Task: estimate the r²SCAN result for trigonal AlZnN (P3m1).
Answer: E$_{form}$ -0.93 eV per atom

Task: estimate the G0W0 from HSE06 with spin-orbit coupling result for cubic thallium bismuth diselenide (Fd$\bar{3}$m).
Answer: signed inversion gap at the G0W0 level (negative when bands are inverted) -0.28 eV and classification margin from one-shot GW 0.28 eV

Q: What does r²SCAN give for cubic RhCo$_{2}$Si (F$\bar{4}$3m)?
A: The K$_{0}$ is 224 GPa.

Q: What does r2SCAN+U give for Ni(BF4)F2 (R-3m)?
A: The highest magnetic moment on any atom is 2.20 μB and the magnetisation μ$_{0M}$ is 0.00 T.

Q: What does r2SCAN+rVV10 give for SiP2N4S (P-1)?
A: The mean atomic volume is 13.8 A^3/atom.

Q: What does r²SCAN give for monoclinic Sc$_{2}$Sr$_{3}$P$_{4}$ (C2/c)?
A: The net magnetization is 0.00 μB/atom.

Q: What does r²SCAN give for tetragonal NdAlBi<sub>2</sub> (I4<sub>1</sub>22)?
A: The volumetric mass density is 8.41 g/cm³, the energy above the lowest-energy combination of other phases is 56 meV atom⁻¹ and the D(E$_{F}$) is 0.23 per eV per atom.

Q: What does r²SCAN give for tetragonal PdMn (P4/mmm)?
A: The mean atomic volume is 14.8 A^3/atom.
Experimentally, PdMn (Pm-3m) has a volume of 15.63 Å³/atom (diffraction).